cubic ZnIr2Ta (#225)
functional: DFT (PBE)
volume per atom: 15.3 Å3/atom

cubic Pd2MgCa6Sr (#225)
functional: DFT (PBEsol)
volume per atom: 35.1 Å3/atom

orthorhombic NaIO2F2 (#63)
functional: DFT (r2SCAN)
volume per atom: 15.5 Å3/atom
measured: volume = 15.43 Å³/atom (293 K, diffraction)

orthorhombic Mg4SrSb (#63)
functional: DFT (PBEsol)
volume per atom: 25.9 Å3/atom

monoclinic Pb2Cs2Si4O11 (#12)
functional: DFT (r2SCAN)
volume per atom: 18.1 Å3/atom

Sc2Ta4O2Se11 (P-1)
functional: DFT (PBEsol)
volume per atom: 22.6 Å3/atom

trigonal In2CdBa3 (#164)
functional: DFT (PBE)
volume per atom: 38.9 Å3/atom

tetragonal SrPF7 (#129)
functional: DFT (r2SCAN)
volume per atom: 13.2 Å3/atom